Within PBE+D3(BJ), TaMoN₂I₂ (P6̄m2, #187) is found to have a density of states within about 0.2 eV of the Fermi level of 0.703 states/eV per atom.

Within GGA-PBEsol, tetragonal zirconia (under uniaxial strain of +2% in the [001] direction, other dimensions fixed) (remark: without LO-TO splitting) is found to have a highest zone-center phonon frequency of 634 cm-1. When unstrained ZrO2 (tetragonal, P42/nmc) is measured, the highest zone-centre phonon is 648 cm⁻¹ (powder, Raman spectroscopy).

gamma-TiAl (P4/mmm) was studied in GGA-PBEsol (remark: without LO-TO splitting), where its highest zone-center phonon frequency equals 312 cm-1.

Within GGA-PBEsol, SnWO5 (Pmc21) is found to have a formation energy of -1.8 eV/atom.

Within TPSS, HgZnSe₂ (P3m1, #156) (-1.6% equibiaxial strain in (101̄0)) is found to have a volume of 26 Å³/atom.

Mg₂PBr (R3m, #160) (-3% equibiaxial strain in (112̄0)) was studied in HSE06@PBE, where its calculated smallest direct gap equals 1.031 eV.

Within GGA-PBEsol, Cd2ZnS2Se (Imm2) is found to have a lattice constant a of 4.069 Å, a lattice constant b of 12.16 Å, a lattice constant c of 5.795 Å, a density of 5.019 g/cm³, a mean distance to the nearest neighbour of 2.410 Å and a shortest distance from Zn to its first shell of neighbours of 2.318 Å.

InAl₂GaS₆ (R3, #146) was studied in MACE-MPA-0 (machine-learned potential) (remark: without LO-TO splitting), where its highest zone-center phonon frequency equals 340 cm-1.

InAlPAs (P3m1, #156) was studied in r²SCAN, where its elastic constant C33 equals 153.1 GPa, its elastic constant C44 equals 30.94 GPa, its Poisson's ratio (Hill average) equals 0.276, its Vickers hardness (empirical estimate) equals 5.709 GPa, its longitudinal speed of sound in a polycrystal equals 5.359 km/s and its transverse speed of sound in a polycrystal equals 2.983 km/s.

Within GGA-PBE, Mn₃Fe₃GaSi (R3m, #160) (uniaxially strained by +0.5% along [0001]) (remark: doubtful) is found to have a lattice constant a of 4.021 Å, a lattice constant c of 19.98 Å, a density of 7.661 g/cm³, a mean distance to the nearest neighbour of 2.423 Å, a shortest distance from Fe to its first shell of neighbours of 2.379 Å and a longest distance from Fe to its first shell of neighbours of 2.882 Å.

VRuO₃ (R32, #155) was studied in GGA-PBE, where its net magnetic moment equals 0.2 μB/atom.

Within SevenNet-l3i5 (machine-learned potential), Cu₂ScAlO₄ (C2/m, #12) is found to have a formation energy of -2.2 eV/atom.

Within GGA-PBEsol, Na₂Be₂AsSb (P6̄m2, #187) (remark: doubtful) is found to have a mean electronic relative permittivity of 9.472 and a long-wavelength refractive index (mean over directions) of 3.078.

Within r²SCAN, cubic perovskite strontium hafnate (remark: doubtful) is found to have a hole mass (harmonic mean over directions) of 1.260 m_e.

WGeSi (I4mm, #107) (+2.25% equibiaxial strain in (100)) was studied in vdW-DF2, where its calculated band gap equals 0.0 eV.

Within optB88-vdW, TaWRu₃Co₃ (P4mm, #99) (-1.5% equibiaxial strain in (001)) is found to have a volume of 13 Å³/atom.